Computed values

Sb2S2Se (R-3m), -2.25% biaxial strain in the (0001) plane / r²SCAN+D3(BJ) (remark: doubtful) / strain energy: 8.894 meV per atom
rubidium mercury tin telluride Rb2HgSnTe4 (I-42m) / PET-OMAD-S (machine-learned potential) (remark: without LO-TO splitting) / ω_max(Γ): 184 cm^-1
chalcopyrite AlCuSe2 (I-42d) / PBE0 / volume per atom: 21.9 Å³/atom [measured: volume 21.54 Å³/atom (diffraction)]
ordered Hg0.75Zn0.25S0.5Te0.5 (Pmm2), +1.2% (001) biaxial strain / r²SCAN+D3(BJ) / volume per atom: 28.4 Å³/atom
ilmenite-type ZnGeO3 (R-3) / PET-OMAD-S (machine-learned potential) / average lattice thermal conductivity at 300 K: 8.524 W m-1 K-1 / basal-plane (⊥ c) lattice thermal conductivity at T = 300 K: 9.469 W m-1 K-1 / κL,c(300 K): 6.633 W m-1 K-1 / κl,avg (300 K, no isotope scattering): 8.694 W m-1 K-1
intermetallic Ta3VPt4Al4 (P-43m) / PET-OMat-S (machine-learned potential) / bulk modulus B0: 172 GPa
intermetallic MgYAuGa (F-43m) / BEEF-vdW / volume per atom: 21.0 Å³/atom
Ta2FeZn3 (R-3m) / r²SCAN (remark: not the ground state) / electronic density of states near the Fermi level (within about 0.4 eV): 0.731 states/eV per atom / maximum local spin moment: 2.529 Bohr magnetons
GaCsAsH (P3m1) / r²SCAN / a: 4.140 Å / cell length c: 6.640 Å / mass per unit volume: 4.693 g/cm^3 / avg. NN distance rNN: 2.138 Å
yttrium lutetium aluminum oxide Y3Lu3Al2O2 (Fmmm) / PBEsol (remark: doubtful: the cell and its end members may not have kept one structure) / energy of mixing ΔE_mix (reference states: Y3AlO and Lu3AlO, both in space group Pm-3m): 0.564 meV per atom
Cd6S5Se (Pmm2) / PBEsol / minimum optical phonon frequency ω_min at the Γ point (imaginary modes negative): 32.34 cm^-1
TiPdP (P-62m) / r²SCAN+rVV10 / volume per atom: 14.2 Å³/atom